r²SCAN0 run on VPd₇Zn₇KF₄₈ (P1) finished: calculated band gap = 4.35 eV
DFT (LDA) run on In₃Pt₄Ge₄ (R3̄m) finished: calculated band gap = 0.00 eV
hybrid DFT (HSE06) run on Be₄CaBaN₄ (P4/nbm) finished: calculated band gap = 2.70 eV
DFT (r2SCAN) run on Ba₂Na₂RbH₄Br₂F (I4/mmm) finished: calculated band gap = 4.20 eV
hybrid DFT (HSE06) run on La₂Mo₃O₁₂ (lanthanum(III) molybdate) (C2/c) finished: calculated band gap = 5.10 eV; vs observed: band gap 3.6 eV (crystalline La2Mo3O12 with isolated MoO4 tetrahedra, powder, diffuse reflectance)
DD-RSH-CAM with spin-orbit coupling run on Ga₂ZnCuSi₃BN₈ (Pc) finished: calculated band gap = 4.49 eV
hybrid DFT (HSE06) run on VSbS₃ (R3̄) finished: calculated band gap = 1.03 eV
r²SCANh run on W₃PoTe₁₂O₄₈ (P1̄) finished: calculated band gap = 2.65 eV